Calculations on scandium-site ruthenium in cubic Sc4C3 in I-43d, cubic (1 of 16 replaced) with HSE06 yield a computed largest gap near EF of 0.859 eV and a computed gap between the highest occupied and lowest unoccupied levels of 0.000 eV.

With HSE06, we obtain for a tetragonal Sn2AuPdLa(100) slab in P4/nmm, tetragonal (slab thickness = 9.2 Å) an E_vac − EF of 4.15 eV.

Calculations on a neutral missing scandium atom in monoclinic Tl2ScLaSe4 in P2/m, monoclinic (32-atom cell, μi = μi(pure element)) with r2SCAN+rVV10 (remark: doubtful: the cell, or its vacuum, may be too small for this result) yield a defect formation energy of 6.93 eV.

With r2SCAN, we obtain for triclinic Au2GeBi2 in P-1, triclinic (remark: doubtful: it includes the strain energy of another functional's geometry) an E_f of 0.11 eV per atom.

Calculations on a hexagonal TaHfB4(11-20) slab in P6/mmm, hexagonal (slab thickness = 7.8 Å) with HSE12s+SOC yield an E_vac − EF of 4.95 eV.

With vdW-DF, we obtain for an orthorhombic PtCoLa2Ge4(110) slab in Amm2, orthorhombic (slab thickness = 4.6 Å) (remark: doubtful: it includes the strain energy of another functional's geometry) a surface energy of 1.11 J/m².

Measurements on undoped GaSe (R3m) find a band gap of 2.0 eV. Calculations on gallium-site indium (site 2 of 2) in 3R-GaSe (1 of 14 replaced) with r2SCAN0 yield a computed largest gap near EF of 2.715 eV and a computed gap between the highest occupied and lowest unoccupied levels of 2.715 eV.

With TPSS, we obtain for orthorhombic PtW in Pmma, orthorhombic a DOS within ~0.4 eV of EF of 0.608 states/eV per atom.